Computed values

When sodium yttrium oxide (space group C2/c, #15) is calculated with r²SCAN, the calculated smallest valence-to-conduction band separation at the same k-point is 5.09 eV.

When Lu(CN2)F (space group Pmmm, #47) is calculated with r²SCAN, the mean atomic volume is 16.2 A^3/atom.

We ran r2SCAN+rVV10 on NaCrBr3 (space group Pnma, #62) and found that its formation energy per atom is -1.28 eV per atom.

We ran HSE06 on lithium calcium germanate (space group I-42m, #121) and found that its calculated bandgap is 6.17 eV.

We ran r2SCAN+rVV10, by a search for non-collinear orders on MgMnVTe3 (space group P-6c2) and found that its total magnetization from a noncollinear calculation is 0.00 μB per formula unit.

We ran r²SCAN on SrNi2Si4 (space group I4/mmm, #139) and found that its mean atomic volume is 18.6 A^3/atom.

We ran r²SCAN on YMoO4 (space group I4_1/a, #88) and found that its net magnetic moment μ is 0.00 μB/atom.

When Tl3NbTe4 (space group I-43m) is calculated with G0W0@r2SCAN, before the exciton, the calculated fundamental gap from G0W0 without electron–hole interaction is 2.07 eV.

We ran r²SCAN on NbAu2 (space group P6/mmm, #191) and found that its net magnetic moment μ is 0.00 μB/atom.

Experimentally, WSe2 (P-6m2) has an optical gap of 1.74 eV (film, 1 layer, 12 K, micro-photoluminescence). We ran evGW0 on WSe2 (space group P-6m2) and found that its calculated bandgap is 1.85 eV.

When Ca2Mg3N4 (space group P6_3/mmc, #194) is calculated with r²SCAN, the calculated bandgap is 1.46 eV.

We ran DD-r2SCANH with spin-orbit coupling on CaHfF6 (space group Fm-3m) and found that its DD-r²SCANH E_g(min. direct) − E_g(fundamental) is 0.00 eV.